According to r²SCAN, Au<sub>2</sub>Cd<sub>3</sub> (space group R-3m, rhombohedral) has a density of 12.54 g/cm³, a mean distance to the nearest neighbour of 2.921 Å, a lattice constant a of 3.063 Å and a mean distance from the Cd site to its 12 nearest neighbours of 3.031 Å. At the r²SCAN level, WRu2Ga (space group Fm-3m) shows a density of 13.33 g/cm³, a mean distance to the nearest neighbour of 2.642 Å, a lattice constant a of 6.101 Å and a mean distance from the Ga site to its 8 nearest neighbours of 2.642 Å. According to r²SCAN, Cd<sub>5</sub>SSe<sub>2</sub>Te<sub>2</sub> (space group I4mm, tetragonal) has a density of 6.679 g/cm³, a mean distance to the nearest neighbour of 2.741 Å, a lattice constant a of 4.067 Å, a lattice constant c of 30.28 Å and a mean distance from the Cd site to its 6 nearest neighbours of 2.938 Å. According to r²SCAN, CaBiS<sub>3</sub> (space group C2/m, monoclinic) has a density of 4.190 g/cm³, a mean distance to the nearest neighbour of 2.554 Å, a lattice constant a of 14.20 Å, a lattice constant b of 5.365 Å, a lattice constant c of 8.077 Å and a β of the conventional cell of 117.2 °. At the r²SCAN level, TaVCN (space group P6<sub>3</sub>mc, hexagonal) shows a density of 10.63 g/cm³, a mean distance to the nearest neighbour of 2.102 Å, a lattice constant a of 3.033 Å, a lattice constant c of 10.12 Å and a mean distance from the V site to its 6 nearest neighbours of 2.141 Å. At the r²SCAN level, Li<sub>2</sub>ZnAsS<sub>4</sub> (space group I-42m, tetragonal) shows a density of 2.860 g/cm³, a mean distance to the nearest neighbour of 2.353 Å, a lattice constant a of 5.362 Å, a lattice constant c of 11.40 Å and a mean distance from the Li site to its 4 nearest neighbours of 2.409 Å. Experiment gives LiGaS2 (Pna21) a density of 2.94 g/cm³ (calculated X-ray density). According to r²SCAN, LiGaS2 (space group I-42d) has a density of 2.926 g/cm³, a mean distance to the nearest neighbour of 2.319 Å, a lattice constant a of 5.577 Å, a lattice constant c of 10.28 Å and a mean distance from the Li site to its 4 nearest neighbours of 2.428 Å. According to r²SCAN, ScHfRu<sub>2</sub> (space group Immm, orthorhombic) has a density of 10.71 g/cm³, a mean distance to the nearest neighbour of 2.777 Å and a mean distance from Hf to its 8 nearest neighbours of 2.778 Å. According to r²SCAN, ordered Ta<sub>2.5</sub>Nb<sub>0.5</sub>Si<sub>2</sub> (space group P4/m, tetragonal) has a density of 11.76 g/cm³, a mean distance to the nearest neighbour of 2.531 Å, a lattice constant a of 6.690 Å, a lattice constant c of 3.502 Å, a mean distance from Nb to its 4 nearest neighbours of 2.627 Å and a mean distance from Ta to its 4 nearest neighbours of 2.630 Å. In experiments on BaTe3 (P-421m), a = 7.915, c = 4.43 Å. According to GGA-PBEsol, BaTe<sub>3</sub> (space group P-42<sub>1</sub>m, tetragonal) has a density of 6.543 g/cm³, a mean distance to the nearest neighbour of 3.089 Å, a lattice constant a of 7.876 Å, a lattice constant c of 4.257 Å and a mean distance from Ba to its 14 nearest neighbours of 3.767 Å. At the HSE level, Cs<sub>2</sub>KZrOCl<sub>5</sub> (space group I4mm, tetragonal) shows a density of 3.090 g/cm³, a mean distance to the nearest neighbour of 2.665 Å, a lattice constant a of 7.870 Å, a lattice constant c of 10.23 Å and a mean distance from the Cl site to its first shell of neighbours of 2.591 Å. At the r²SCAN level, TiAgB (space group Cmcm) shows a density of 7.317 g/cm³, a mean distance to the nearest neighbour of 2.183 Å, a lattice constant a of 3.327 Å, a lattice constant b of 14.84 Å, a lattice constant c of 3.061 Å and a mean distance from the Ag site to its 10 nearest neighbours of 2.800 Å. According to r²SCAN, CaSc<sub>2</sub>Ir<sub>3</sub> (space group P4/mmm, tetragonal) has a density of 11.17 g/cm³, a mean distance to the nearest neighbour of 2.779 Å, a lattice constant a of 3.237 Å, a lattice constant c of 10.02 Å and a mean distance from the Ir site to its first shell of neighbours of 2.983 Å. In experiments on CuO (tenorite, C2/c), the density is 6.5 g/cm³. At the r²SCAN level, CuO (space group R3m, rhombohedral) shows a density of 5.948 g/cm³, a mean distance to the nearest neighbour of 1.914 Å, a lattice constant a of 3.114 Å, a lattice constant c of 23.80 Å and a mean distance from the Cu site to its 4 nearest neighbours of 1.934 Å. At the r²SCAN level, Ti2FeIr2NiAl2 (space group P-4m2) shows a density of 10.11 g/cm³, a mean distance to the nearest neighbour of 2.581 Å, a lattice constant a of 4.217 Å, a lattice constant c of 5.989 Å and a mean distance from the Ni site to its 14 nearest neighbours of 2.757 Å. At the HSE level, SrMgZn<sub>2</sub>H<sub>8</sub> (space group Cmmm, orthorhombic) shows a density of 3.106 g/cm³, a mean distance to the nearest neighbour of 1.869 Å, a lattice constant a of 5.862 Å, a lattice constant b of 6.816 Å, a lattice constant c of 6.711 Å and a mean distance from H to its 2 nearest neighbours of 1.927 Å. In the lab, Sr3Al2As4 (monoclinic, C2/c) shows a density of 4.259 g/cm³ (200 K, from X-ray cell). At the GGA-PBEsol level, Sr<sub>3</sub>Al<sub>2</sub>As<sub>4</sub> (space group C2/m, monoclinic) shows a density of 4.409 g/cm³, a mean distance to the nearest neighbour of 2.630 Å, a lattice constant a of 14.02 Å, a lattice constant b of 4.164 Å, a lattice constant c of 9.673 Å and a β of the conventional cell of 124.7 °. In the lab, GaTe (monoclinic, C2/m) shows a density of 5.44 g/cm³. According to r2SCAN+D3(BJ), GaTe (space group Fmm2, orthorhombic) has a density of 5.328 g/cm³, a mean distance to the nearest neighbour of 2.544 Å, a lattice constant a of 4.081 Å, a lattice constant b of 17.17 Å, a lattice constant c of 7.022 Å and a mean distance from the Ga site to its 4 nearest neighbours of 2.604 Å. At the r²SCAN level, Sc<sub>2</sub>Ni<sub>2</sub>Ga (space group Immm, orthorhombic) shows a density of 5.841 g/cm³, a mean distance to the nearest neighbour of 2.489 Å, a lattice constant a of 4.081 Å, a lattice constant b of 5.109 Å, a lattice constant c of 7.553 Å and a mean distance from the Ga site to its 4 nearest neighbours of 2.461 Å. According to GGA-PBEsol, BeCdSeTe (space group Cc, monoclinic) has a density of 5.587 g/cm³, a mean distance to the nearest neighbour of 2.391 Å, a lattice constant a of 8.331 Å, a lattice constant b of 8.330 Å, a lattice constant c of 6.910 Å and a β of the conventional cell of 125.6 °. At the r²SCAN level, KLiZrF<sub>6</sub> (space group P312, trigonal) shows a density of 2.907 g/cm³, a mean distance to the nearest neighbour of 2.091 Å, a lattice constant a of 5.379 Å, a lattice constant c of 5.726 Å and a mean distance from the K site to its 6 nearest neighbours of 2.670 Å. According to r²SCAN, TiNi2Si (space group Fm-3m) has a density of 6.778 g/cm³, a mean distance to the nearest neighbour of 2.487 Å, a lattice constant a of 5.743 Å and a mean distance from the Si site to its 8 nearest neighbours of 2.487 Å. At the r²SCAN level, ZnAu (space group R-3m) (2 + 2 superlattice) shows a density of 13.54 g/cm³, a mean distance to the nearest neighbour of 2.664 Å, a lattice constant a of 2.923 Å, a lattice constant c of 26.09 Å, a mean distance from Au to its 12 nearest neighbours of 2.883 Å and a mean distance from Zn to its 12 nearest neighbours of 2.794 Å. At the r²SCAN level, Ir<sub>2</sub>CuPtAl<sub>4</sub> (space group C222, orthorhombic) shows a density of 11.35 g/cm³, a mean distance to the nearest neighbour of 2.573 Å, a lattice constant a of 5.149 Å, a lattice constant b of 8.183 Å, a lattice constant c of 5.217 Å and a mean distance from Cu to its 12 nearest neighbours of 2.714 Å. At the r²SCAN level, Ti<sub>3</sub>Au<sub>2</sub>Ga (space group P4/mmm, tetragonal) shows a density of 10.34 g/cm³, a mean distance to the nearest neighbour of 2.809 Å, a lattice constant a of 2.870 Å, a lattice constant c of 11.84 Å and a mean distance from the Au site to its 12 nearest neighbours of 2.865 Å. According to r²SCAN, chalcopyrite BeGeP<sub>2</sub> has a density of 3.414 g/cm³, a mean distance to the nearest neighbour of 2.212 Å, a lattice constant a of 5.184 Å, a lattice constant c of 10.40 Å and a mean distance from the Be site to its 4 nearest neighbours of 2.174 Å. According to r²SCAN, CaCuSiGe<sub>2</sub> (space group I4mm, tetragonal) has a density of 5.046 g/cm³, a mean distance to the nearest neighbour of 2.552 Å, a lattice constant a of 4.309 Å, a lattice constant c of 9.819 Å and a mean distance from the Cu site to its 5 nearest neighbours of 2.438 Å. According to r²SCAN, NbVFe2Sb2 (space group P-4m2) has a density of 8.299 g/cm³, a mean distance to the nearest neighbour of 2.525 Å, a mean distance from Nb to its 4 nearest neighbours of 2.549 Å and a mean distance from V to its 4 nearest neighbours of 2.514 Å. At the r²SCAN level, TiPdIrAu (space group I-4m2, tetragonal) shows a density of 14.77 g/cm³, a mean distance to the nearest neighbour of 2.765 Å, a lattice constant a of 4.001 Å, a lattice constant c of 7.633 Å and a mean distance from the Ir site to its 12 nearest neighbours of 2.786 Å. According to r²SCAN, Ta3NbHf2C6 (space group P3m1) has a density of 12.77 g/cm³, a mean distance to the nearest neighbour of 2.248 Å, a lattice constant a of 3.192 Å, a lattice constant c of 15.69 Å and a mean distance from the Hf site to its 6 nearest neighbours of 2.295 Å. According to r²SCAN, ScPd<sub>4</sub>Au (space group F-43m, cubic) has a density of 11.14 g/cm³, a mean distance to the nearest neighbour of 2.748 Å, a lattice constant a of 7.356 Å and a mean distance from the Pd site to its 6 nearest neighbours of 2.601 Å. According to r²SCAN, ZrW<sub>2</sub>MoSi<sub>8</sub> (space group Pmmm, orthorhombic) has a density of 7.643 g/cm³, a mean distance to the nearest neighbour of 2.610 Å, a lattice constant a of 3.231 Å, a lattice constant b of 6.522 Å, a lattice constant c of 8.035 Å and a mean distance from the Zr site to its 10 nearest neighbours of 2.734 Å.